Calculated properties

2H-tungsten(IV) selenide, (0001) biaxial strain, ε = +3% / PBE+D3(BJ) (remark: without LO-TO splitting) / top zone-centre optical mode: 297 1/cm; vs measured: unstrained WSe2 (P63/mmc): highest zone-centre phonon 310 cm⁻¹ (resonant Raman scattering)
ordered In0.5Ga0.5Te, free-standing 2D crystal / PET-OMat-S (machine-learned potential) (remark: without LO-TO splitting) / top zone-centre optical mode: 231 1/cm